First-principles data

According to r²SCAN, Fe3Sn (P63/mmc) (spins alternating (0001) planes) has a total magnetic moment per atom of 0.00 μB/atom. Experimentally, Fe3Sn (P63/mmc) has a net moment of 1.7 μB/atom (at 2 K, by SQUID magnetometry, on a single crystal).

According to BLYP, Hf₄Zr₃Mn (Pmm2, orthorhombic) (shear strain of +3.38% between the [001] and [010] directions) has a total magnetic moment per atom of 0.42 μB/atom.

According to PW91, Mn3SnN (R-3m) (+2.4% biaxial strain in the (0001) plane) has a total magnetic moment per atom of 0.00 μB/atom. Measurements on unstrained Mn3SnN (perovskite, Pm-3m) find a saturation moment per atom of 0.396 μB (ferromagnetic, per Mn atom).

At the PBE level, CaCoNiP₂ (I-4m2, tetragonal) shows a total magnetic moment per atom of 0.16 μB/atom.

At the PBE level, GdLaNi₄ (F-43m, cubic) shows a total magnetic moment per atom of 1.18 μB/atom.

At the RPBE level, Co5Cu (P-62m) shows a total magnetic moment per atom of 1.32 μB/atom.

According to vdW-DF-C09, HfZr2MoO8 (P-4m2) has a total magnetic moment per atom of 0.17 μB/atom.

At the r2SCAN+rVV10 level, VMoS₄ (P-6m2, hexagonal) shows a total magnetic moment per atom of 0.16 μB/atom.